Simulation summary

With r2SCAN, we obtain for the (010) surface of Cd3SSe2 (Imm2) (12.7 Å film) a calculated E_gap of 1.71 eV.
With vdW-DF-cx, we obtain for the (100) surface plane of Z phase (CrNbN) (thickness t = 7.5 Å) (remark: doubtful: the cells may be in different spin or electronic states, so their differences needn't come from the stated change) a density of states N(E) averaged over approximately EF ± 0.2 eV of 0.602 states/eV per atom.
Calculations on the neutral Sb vacancy (next to 4 In) in GaIn₂Sb₃ (P3m1) (supercell size: 24 atoms) with LDA (remark: doubtful) yield a density of states N(E) averaged over approximately EF ± 0.4 eV of 0.189 states/eV per atom.
Calculations on neutral Mo on the W site in MoWTa (I4mm) (relative to the pure elements, supercell of 27 atoms) with optB88-vdW (remark: doubtful: it includes the strain energy of another functional's geometry) yield an E_f of -0.07 eV.
Calculations on Mo₅As₄(110) surface (I4/m) (thickness t = 20.3 Å) with PET-OMAD-S (machine-learned potential) yield an E_surf of 1.05 J m-2.
Calculations on Hf3Zr2S10 (C2/m) with PBE+D3(BJ) yield an a-axis length of 31.28 Å, a cell length b of 3.614 Å, a lattice parameter c of 5.739 Å, a calculated density of 5.317 g cm⁻³, an avg. NN distance rNN of 2.538 Å and a lattice parameter β (conventional cell) of 90.02 degrees.
With r2SCAN, we obtain for body-centered cubic niobium(001) surface (thickness t = 6.6 Å) (remark: doubtful: it includes the strain energy of another functional's geometry) an E_surf of 2.70 J m-2. Experiment gives Nb (Im-3m) a mean surface energy of 2.1 J/m² (high temperature, near melting point).
Calculations on AlIn₂NSb₂(100) surface (I4̄m2) (thickness t = 4.1 Å) with PBEsol yield an avg. NN distance rNN of 2.355 Å, a film thickness t from the outermost nuclear positions of 4.642 Å and a minimum interatomic distance of 2.040 Å.
Calculations on half-Heusler NiTiSi with PBEsol yield an electron effective mass of 0.85 m0.
With Stillinger-Weber (force field), we obtain for CdHgZn2S4 (P3m1) an elastic constant C44 of 27.60 GPa, a Hill-averaged Poisson ratio of 0.323, a longitudinal acoustic velocity (polycrystalline average) of 4.881 km s⁻¹, a transverse sound velocity vt of the polycrystalline aggregate of 2.495 km s⁻¹ and a Debye temperature derived from elastic moduli of 295.9 K.
Calculations on SnSiO₄ (Pmmm) with PBEsol yield a calculated density of 5.749 g cm⁻³, an avg. NN distance rNN of 1.879 Å, an a-axis length of 2.955 Å, a cell length b of 6.365 Å, a lattice parameter c of 6.475 Å and a mean Si–neighbor distance (6 nearest neighbors) of 1.888 Å.
Calculations on NiCoFe₂(110) surface (P4/mmm) (thickness t = 6.0 Å) with r2SCAN yield a workfunction of 4.90 eV.
Calculations on the neutral Ge vacancy (site 2 of 6) in SiGe (Cm) (Ge-rich environment, 36 atoms per supercell) with LDA yield an E_f of 3.07 eV.
Calculations on Mn substituting for Ni in KNi2Se2 (I4/mmm) (1 in 10) with LDA (remark: doubtful: the run may have ended in a false, metastable or unconverged electronic or spin state) yield a density of states N(E) averaged over approximately EF ± 0.4 eV of 1.234 states/eV per atom, a net spin magnetic moment per cell of 0.000 Bohr magnetons and a highest spin magnetic moment among all atomic sites of 0.000 Bohr magnetons.
Calculations on Tl₃AsSe₂S (Cm) with PET-OMat-S (machine-learned potential) yield a maximum zone-centre vibrational frequency of the computational cell of 328.7 cm-1 and a mixing energy relative to Tl₃AsSe₃ and Tl₃AsS₃ in the R3m structure of 0.583 meV/atom.
Calculations on BaZnBO3F (P-6) with LDA+U yield an average volume per atom of 12.7 Å^3/atom. As measured, it has a volume of 13.59 Å³/atom (diffraction).
Calculations on Al₆CuPt₂ (I4/mmm) with r2SCAN yield a frequency of the lowest Γ-point optical mode (negative values denote imaginary frequencies) of 91.22 cm-1.
Calculations on Ga₃PAs₂(010) surface (Imm2) (thickness t = 17.8 Å) with RPBE+D3 yield a calculated E_gap of 1.09 eV.
Calculations on Zr₃Si (P4₂/n) with LDA yield a calculated E_gap of 0.00 eV. Experimentally, it has a band gap of 0 eV (Ti3P type, a metal, no gap).
With PBEsol, we obtain for Al₂Ga₂InAs₅(112̄0) surface (R3m) (thickness t = 4.1 Å) an electron affinity of 3.74 eV.
Calculations on SnGeO₄ (Pc) with r2SCAN yield an a-axis length of 5.182 Å, a cell length b of 7.781 Å and a lattice parameter c of 5.026 Å.
Calculations on the neutral Si vacancy (site 1 of 2) in Ti₃TaSi₄ (Pmmm) (relative to the pure elements, supercell of 32 atoms) with PBE (remark: doubtful: it includes the strain energy of another functional's geometry) yield an E_f of 1.95 eV.
With SevenNet-0+D3(BJ) (machine-learned potential), we obtain for neutral interstitial F in InGa₂N₃ (P3̄m1) (relative to the pure elements, supercell of 24 atoms) an E_f of 0.35 eV.
Calculations on a neutral N vacancy (site 8 of 8) in ZrGe2Si3N8 (Pm) (42-atom cell) with r²SCAN+rVV10 yield a highest spin magnetic moment among all atomic sites of 0.211 Bohr magnetons.
With PBE, we obtain for a substitutional N impurity at the O site in Pd₂KO₃ (R3̄m) (1/12 substitution) a net spin magnetic moment per cell of 0.925 Bohr magnetons and a highest spin magnetic moment among all atomic sites of 0.215 Bohr magnetons.
With PBE, we obtain for a substitutional Cd impurity at the Al site in zincblende aluminum nitride (1/27 substitution) a net spin magnetic moment per cell of 1 Bohr magnetons and a highest spin magnetic moment among all atomic sites of 0.125 Bohr magnetons.
With PBE, we obtain for Cu₆Sr₂P₅(101) surface (I4/mmm) (thickness t = 8.1 Å) a workfunction of 4.16 eV.
Calculations on fcc copper(111) surface (thickness t = 16.4 Å) with PBEsol yield an avg. NN distance rNN of 2.512 Å, a film thickness t from the outermost nuclear positions of 14.36 Å and a minimum interatomic distance of 2.507 Å.
With rev-vdW-DF2, we obtain for ScSbSe2Te (R3m) an electron effective mass of 0.75 m0.
Calculations on SnTa₂Se₆ (C2/m) with PBE+D3(BJ) yield an average volume per atom of 22.8 Å^3/atom.
With vdW-DF2, we obtain for scheelite-type lutetium orthovanadate(001) surface (I4₁/a) (thickness t = 5.5 Å) (remark: doubtful: it includes the strain energy of another functional's geometry) an E_surf of 0.70 J m-2.
With r²SCAN+rVV10, we obtain for the neutral Mo vacancy (next to 3 Se and 3 Te) in Mo₂Se₃Te (P3m1) (relative to the pure elements, supercell of 24 atoms) (remark: doubtful: it includes the strain energy of another functional's geometry) an E_f of 4.00 eV.